Simulation summary

Q: What does HSEsol give for ordered Hg0.8Cd0.2Se (I-4m2)?
A: The total magnetic moment per atom is 0.0 μ_B/atom.

Q: What does r2SCAN+rVV10 give for Cu2KSe2 (I4/mmm)?
A: The formation energy from the elements is -0.6 eV atom⁻¹.

Task: estimate the HSE06 with spin-orbit coupling where it matters, over all directions result for chalcopyrite silver aluminum diselenide.
Answer: average electron effective mass 0.18 m_e

Task: estimate the HSE06 result for scheelite calcium tungsten oxide (temperature: 300).
Answer: lattice thermal conductivity (LTC) along the highest-LTC direction, HSE06-BTE, 300 K 2.41 W m-1 K-1, isotopically pure mean κ_L at room temperature (HSE06, BTE) 2.38 W m-1 K-1, fraction of the scattering of heat-carrying phonons arising from four-phonon (4ph) processes in an HSE06 Boltzmann transport calculation at room temperature 5.9 %, phonon mean free path at which the normalized cumulative κ_L reaches 0.5 (BTE with HSE06, T = 300 K) 7.6 nm, HSE06 lattice thermal conductivity in the a direction at room temperature from the phonon BTE 2.41 W m-1 K-1 and κ_lat along the b axis at room temperature from the phonon Boltzmann equation in HSE06 2.41 W m-1 K-1
Measurements on CaWO4 (I41/a) find a thermal conductivity of 4.6 W/(m K) (single crystal).

Q: What does a calculation of effective masses (r2SCAN on HSE06's structure, without spin-orbit coupling) give for LiCl (P63mc)?
A: The splitting between the spin-up and spin-down conduction band minima is 0.00 eV, the energy of the next band above the CBM at the same k-point, relative to the CBM is 2.30 eV, the minimum energy spacing between the highest and second-highest valence bands near the band edge is 0.00 eV, the minimum eigenvalue of the hole effective-mass tensor is 1.17 m_e, the hole effective mass in the heaviest direction is 4.41 m_e and the depth of the highest opposite-spin valence state below the valence band maximum is 0.00 eV.

Task: estimate the r²SCAN result for a (3 1 0)-oriented Pd4Mn surface (I4/m).
Answer: work function Φ 4.8 eV

Task: estimate the DD-r2SCANH with spin-orbit coupling result for indium niobate (P2/c).
Answer: energy by which the lowest direct gap exceeds the band gap with the DD-r2SCANH functional 0.13 eV

Task: estimate the BSE on r2SCAN result for BaSr2MgSi2O8 (P-3m1).
Answer: linear dichroism at the O 1s absorption edge 1.36 Mb and BSE depth of the lowest-energy O K-edge XAS peak below the CBM 0.5 eV

Task: estimate the r²SCAN result for MgCsH3 (R-3m).
Answer: ε_∞ (r2SCAN) 3.38

Task: estimate the Boltzmann equation in the hybrid HSE06 result for FeCrTeO6 (P42nm) (remark: without scattering by spins).
Answer: κ_L,max/κ_L,min at room temperature (HSE06, BTE) 1.13, min. principal κ_L (300 K, BTE, HSE06) 23.48 W m-1 K-1 and Tr(κ_ph)/3 at room temperature at the HSE06 level 24.5 W m-1 K-1

Task: estimate the r²SCAN result for a (1 1 0)-oriented Al2In2Ba surface (I4/mmm).
Answer: work function Φ 3.5 eV

Q: What does PBEsol give for SnV3 (Cmcm)?
A: The V/N is 15 A^3/atom.
As measured, SnV3 (Pm-3n) has a volume of 15.39 Å³/atom (diffraction).